Computed values

According to LDA, Ge4SSe3 (space group Cm) (remark: doubtful: it includes the strain energy of another functional's geometry) has an energy relative to the Pm order of -0.270 meV/atom.

According to GFN1-xTB (tight binding), GeSi5N8 (space group Pm) (-1.5% [010] uniaxial strain) has a lowest optical phonon at the zone centre (negative if imaginary) of 125.1 cm⁻¹.

According to PBE, wurtzite ZnTe (space group P63mc) (remark: doubtful) has a static dielectric constant of 11.6. In the lab, ZnTe (zincblende, F-43m) shows a static permittivity of 10.4.

At the optB88-vdW level, a free-standing 2D crystal of CoCrS2I2 (lattice fixed to that of CoCrS2Br2) shows a theoretical band gap of 0.00 eV.

At the r2SCAN level, Al4P3Sb (space group Cm) (+2.4% shear strain between [010] and [001]) shows an electron effective mass of 0.33 electron masses.

According to r2SCAN, Sr2HfGeO6 (space group Fm-3m) (remark: doubtful) has a hole mass (harmonic mean over directions) of 1.160 m_e.

At the PBEsol level, Na2MnNiO4 (space group I-4m2) (-1.6% (100) biaxial strain) shows a lattice constant c of 8.385 Å, a density of 4.847 g/cm³, a mean distance to the nearest neighbour of 1.917 Å, a shortest distance from Ni to its first shell of neighbours of 1.852 Å, a longest distance from Ni to its first shell of neighbours of 1.864 Å and a strain normal to the (100) plane of 1.035 %.

According to PBEsol, GaCl2 (space group Pnna) (+1.5% (001) biaxial strain) has a lattice constant a of 7.186 Å, a lattice constant b of 9.604 Å, a lattice constant c of 9.417 Å, a density of 2.874 g/cm³, a mean distance to the nearest neighbour of 2.330 Å and a shortest distance from Cl to its first shell of neighbours of 2.190 Å. Measurements on GaCl2 (Pnna) find a = 7.223, b = 9.721, c = 9.542 Å (diffraction, on the paper's own axes). Measurements on unstrained GaCl2 (Pnna) find a density of 2.74 g/cm³.

According to PBE+D3(BJ), Bi2Sb2Se3Te3 (space group R3m) (-1% [1-100] uniaxial strain) has an energy relative to the unstrained cell of 0.548 meV/atom and a uniaxial stress, positive in tension of -0.580 GPa.

According to PET-OMat-S (machine-learned potential), SrCaAlTaO6 (space group F-43m) has a longitudinal speed of sound in a polycrystal of 7.116 km/s, a transverse speed of sound in a polycrystal of 4.066 km/s and an elastic Debye temperature of 589.5 K.

According to AM05, Sc2InN3 (space group Immm) (under uniaxial strain of -3.6% in the [100] direction, other dimensions fixed) has a hole mass (harmonic mean over directions) of 0.544 m_e.

At the rSCAN level, MgZn4S3Se2 (space group R3m) (-2.4% (0001) biaxial strain, out-of-plane dimension fixed) shows a theoretical smallest direct gap of 2.405 eV.

According to LDA, Li3Ru3PdO8 (space group R-3m) (remark: doubtful: it includes the strain energy of another functional's geometry) has a formation energy of -1.40 eV per atom.

At the r2SCAN+rVV10 level, Hf6CN5 (space group P-3m1) (-1% [1-100] uniaxial strain) shows a density of states within about 0.4 eV of the Fermi level of 0.262 states/eV per atom.

At the revPBE level, SnSi4C5 (space group P3m1) shows a theoretical smallest direct gap of 2.563 eV.

According to mBJ, Cu2InGaO4 (space group C2/m) (at 5 GPa) (remark: doubtful) has a hole mass (harmonic mean over directions) of 3.211 m_e.

According to MACE-MPA-0 (machine-learned potential), rutile GeO2 (space group P4_2/mnm) (relaxed from the Pnnm structure) has a formation energy of -1.78 eV per atom. In experiments on GeO2 (P42/mnm), the formation enthalpy is -580 kJ/mol, or -2 eV/atom (α, tetragonal).

According to GW (G0W0@PBE), In3GaSe3S (space group P3m1) has a theoretical band gap of 1.27 eV.

According to MACE-MPA-0 (machine-learned potential), klockmannite CuSe (space group P6_3/mmc) (-0.75% (0001) biaxial strain) has a volume of 20.4 Å³ per atom. Experimentally, unstrained CuSe (P63/mmc) has a volume of 19.31 Å³/atom (diffraction).

At the PBE level, Ag2Cl (space group P-3m1) shows a density of 6.958 g/cm³, a mean distance to the nearest neighbour of 2.796 Å, a lattice constant a of 3.376 Å, a lattice constant c of 6.075 Å and a mean distance from the Cl site to its 6 nearest neighbours of 2.796 Å.

According to MACE-MPA-0 (machine-learned potential), Al2PSb (space group R-3m) has a formation energy of -0.14 eV per atom.

According to vdW-DF2, CdI2-type MgI2 (+2.4% (0001) biaxial strain, out-of-plane dimension fixed) (remark: without LO-TO splitting) has a highest zone-center phonon of 241 cm⁻¹.

According to PBEsol, HfTiIr2Si4 (space group Pm) (+2% (001) biaxial strain) has a lattice constant a of 4.781 Å, a lattice constant b of 3.942 Å, a lattice constant c of 6.257 Å, a density of 10.18 g/cm³, a mean distance to the nearest neighbour of 2.445 Å and a shortest distance from Si to its first shell of neighbours of 2.423 Å.

According to PET-MAD-S 1.6 (machine-learned potential), Al3AsSb2 (space group Imm2) has a bulk modulus of 55 GPa.

At the PBE level, Zn3S2Se (space group P3m1) (+2.4% biaxial strain in the (11-20) plane, other dimensions held) (remark: doubtful) shows a mean electronic relative permittivity of 6.511 and a long-wavelength refractive index (mean over directions) of 2.552.

According to r2SCAN, Sn2Bi2Se5 (space group Cm) has a formation energy of -0.39 eV per atom.

At the PBEsol level, Ta2WCN2 (space group Amm2) (+1.6% (100) biaxial strain) shows a density of states within about 0.2 eV of the Fermi level of 0.063 states/eV per atom, an energy relative to the unstrained cell of 13.65 meV/atom and a mean in-plane stress, positive in tension of 12.70 GPa.

According to AM05, In2AsSb (space group P3m1) has a lowest optical phonon at the zone centre (negative if imaginary) of 35.59 cm⁻¹.

At the PBE level, HfGe2VO8 (space group C222) shows a largest spin moment on one atom of 0.961 μB.

According to PET-OMAD-S (machine-learned potential), Sc7InN8 (space group Cmmm) (remark: without LO-TO splitting) has a highest zone-center phonon of 630 cm⁻¹.

At the PET-MAD-S 1.6 (machine-learned potential) level, hexagonal MoP (remark: without LO-TO splitting) shows a highest zone-center phonon of 370 cm⁻¹. Experimentally, MoP (P-6m2) has a highest zone-centre phonon of 409 cm⁻¹ (single crystal, Raman at room temperature).

According to LDA, Ti2W3Cu (space group C2) (under 6 GPa pressure) has a volume of 14.5 Å³ per atom.